formula	space group	case	expt.	method	remark	result
Y2Al3	Cmcm	on the lattice of Y2Ga3	-	PBEsol	-	density of states within about 0.2 eV of the Fermi level 0.751 states/eV per atom; shear modulus (Hill average) 36.67 GPa; Young's modulus (Hill average) 94.92 GPa; Poisson's ratio (Hill average) 0.294; longitudinal speed of sound in a polycrystal 5.604 km/s; transverse speed of sound in a polycrystal 3.026 km/s
UFe4Si4	I4/m	-	-	rev-vdW-DF2	not the ground state	density of states within about 0.2 eV of the Fermi level 1.126 states/eV per atom; spin polarisation near the Fermi level 42.73 %; largest spin moment on one atom 1.537 μB
Fe₂Au₆Li	C2/m	on the lattice of Fe2Au6Cu	-	r2SCAN	-	density of states within about 0.2 eV of the Fermi level 0.559 states/eV per atom; spin polarisation near the Fermi level -60.76 %; largest spin moment on one atom 3.470 μB
Ni₃AuSn₂Sb	Cm	+3% biaxial strain in the (001) plane, other dimensions held	-	PBEsol	-	density of states within about 0.2 eV of the Fermi level 0.503 states/eV per atom; energy relative to the unstrained cell 22.71 meV/atom; mean in-plane stress, positive in tension 6.570 GPa
MnAg₂	C2/m	+0.5% biaxial strain in the (010) plane	-	r2SCAN	-	density of states within about 0.2 eV of the Fermi level 0.411 states/eV per atom; largest spin moment on one atom 4.135 μB
Pd₂Co₃Pt₂Ni	I4̄m2	+1.5% biaxial strain in the (100) plane, other dimensions held	-	HSE06	doubtful: the cells may differ in a second way, such as a distortion that only some of them made, so their differences needn't come from the stated change	density of states within about 0.2 eV of the Fermi level 0.319 states/eV per atom
BaAuCu2	R-3m	-	-	v2-sregTM	-	density of states within about 0.2 eV of the Fermi level 0.525 states/eV per atom; mean Fermi velocity 4.761 10⁵ m/s
Hf3S5Te	P3m1	+4.5% shear strain between [11-20] and [0001]	-	r2SCAN+D3(BJ)	-	density of states within about 0.2 eV of the Fermi level 0.186 states/eV per atom; energy relative to the unstrained cell 1.476 meV/atom; shear stress 0.438 GPa
RuNiPtTi	F4̄3m	-	-	WC	-	density of states within about 0.2 eV of the Fermi level 1.489 states/eV per atom; mean Fermi velocity 1.761 10⁵ m/s; spin polarisation near the Fermi level 0.07 %; largest spin moment on one atom 0.441 μB
Zr2BAs	Cmcm	-	-	MS1	-	density of states within about 0.2 eV of the Fermi level 0.378 states/eV per atom
BaAlBr₆	Fm3̄m	at 1.5 GPa	-	rSCAN	-	density of states within about 0.2 eV of the Fermi level 1.212 states/eV per atom
Ir₃Pd₅	Cmmm	-	-	PBEsol	-	density of states within about 0.2 eV of the Fermi level 1.290 states/eV per atom; energy relative to the P4/mmm structure -1.00 meV/atom
Mg₅PrLu₂	I4/mmm	-	-	PBEsol	doubtful: the run may have ended in a false, metastable or unconverged electronic or spin state	density of states within about 0.2 eV of the Fermi level 2.450 states/eV per atom; spin polarisation near the Fermi level 70.38 %
manganese monogermanide	P6/mmm	-	MnGe (B20, P213): ordered moment 1.81 μB (for Mn, neutron powder diffraction)	AM05	-	density of states within about 0.2 eV of the Fermi level 0.653 states/eV per atom; spin polarisation near the Fermi level 8.99 %; largest spin moment on one atom 1.976 μB
Co₂Cu₂NiAg	Amm2	-	-	BEEF-vdW	-	density of states within about 0.2 eV of the Fermi level 1.173 states/eV per atom; spin polarisation near the Fermi level -72.31 %; largest spin moment on one atom 1.720 μB
TaPd₆Al	P4/mmm	-1% uniaxial strain along [001]	-	HSE06	-	density of states within about 0.2 eV of the Fermi level 0.115 states/eV per atom
Zr₅N₄	R3̄m	at 15 GPa	-	r2SCAN	-	density of states within about 0.2 eV of the Fermi level 0.408 states/eV per atom
inverse Heusler Mn2CoGe	F-43m	-	-	PBEsol+SOC	doubtful	density of states within about 0.2 eV of the Fermi level 0.834 states/eV per atom; largest spin moment on one atom 2.648 μB; largest orbital moment on one atom, in size 0.027 μB
Pd₂Se₃	R3̄m	at 1 GPa	-	rVV10	-	density of states within about 0.2 eV of the Fermi level 0.573 states/eV per atom
Y₄AsP₂Se	P2/m	-	-	LDA	-	density of states within about 0.2 eV of the Fermi level 0.199 states/eV per atom
Pt₂AgNiSi₄	Pm	-1.5% biaxial strain in the (001) plane	-	r2SCAN	-	density of states within about 0.2 eV of the Fermi level 0.301 states/eV per atom; energy relative to the unstrained cell 4.344 meV/atom; mean in-plane stress, positive in tension -3.044 GPa
WNi₈	I4/mmm	+1.2% uniaxial strain along [100]	-	r2SCAN	-	density of states within about 0.2 eV of the Fermi level 1.173 states/eV per atom; energy relative to the unstrained cell 1.295 meV/atom; uniaxial stress, positive in tension 3.020 GPa
Fe₇Ni₂	P3̄m1	-	-	PBEsol+SOC	-	density of states within about 0.2 eV of the Fermi level 1.162 states/eV per atom; largest spin moment on one atom 2.608 μB; largest orbital moment on one atom, in size 0.060 μB
MgCdHg₂S₄	P4mm	-	-	LAK	-	density of states within about 0.2 eV of the Fermi level 0.142 states/eV per atom
IrCoSi	P4/nmm	-	-	r2SCAN-L	-	density of states within about 0.2 eV of the Fermi level 1.115 states/eV per atom
W₂RuB₂	P4/mbm	-	-	PBEsol+SOC	-	density of states within about 0.2 eV of the Fermi level 0.628 states/eV per atom
Sr₂LiPd₄Sb₃	P4̄m2	-	-	revTPSS	doubtful	density of states within about 0.2 eV of the Fermi level 0.406 states/eV per atom
CoNiPt₂	P6̄m2	on the lattice of CoNiCu2	-	PBEsol	-	density of states within about 0.2 eV of the Fermi level 1.038 states/eV per atom; spin polarisation near the Fermi level -60.03 %; largest spin moment on one atom 1.736 μB
NbWMoSe₆	Cm	at 1 GPa	-	mBEEF	-	density of states within about 0.2 eV of the Fermi level 0.399 states/eV per atom
SrCu₂GeSb₂	P3̄m1	+1% biaxial strain in the (0001) plane	-	TM	-	density of states within about 0.2 eV of the Fermi level 0.136 states/eV per atom
Cu₂AuAl	P4/mmm	on the lattice of Pd2AuAl	-	PBEsol	-	density of states within about 0.2 eV of the Fermi level 0.280 states/eV per atom; mean Fermi velocity 8.915 10⁵ m/s; elastic constant C11 130.2 GPa; elastic constant C12 75.51 GPa; elastic constant C13 92.29 GPa; elastic constant C33 82.50 GPa
Mn₄FePtNi₄	P4mm	-	-	r2SCAN	-	density of states within about 0.2 eV of the Fermi level 0.469 states/eV per atom; spin polarisation near the Fermi level -40.70 %; shear modulus (Hill average) 78.38 GPa; Young's modulus (Hill average) 202.9 GPa; elastic constant C11 230.2 GPa; elastic constant C12 118.3 GPa